DFT results

PET-OMat-S (machine-learned potential) run on Li2CdSTe (space group No. 156), (0001)-plane biaxial strain: +3% finished: strain-induced change in total energy = 7.928 meV per atom, average in-plane normal stress (+ tensile, − compressive) = 1.786 GPa
r²SCAN run on BaHgAsF (space group No. 129), at 1.5 GPa finished: volume = 22.7 A^3/atom
r²SCAN run on hexagonal InGaO3 (space group No. 194), shear strain of +3.38% between the [11-20] and [0001] directions finished: strain-induced change in total energy = 4.133 meV per atom, τ_shear = 3.384 GPa
B3PW91 run on rock-salt strontium oxide finished: theoretical VBM–CBM gap = 5.08 eV; vs experiment: band gap = 6.1 eV (rocksalt, powder, O K-edge XES and XAS)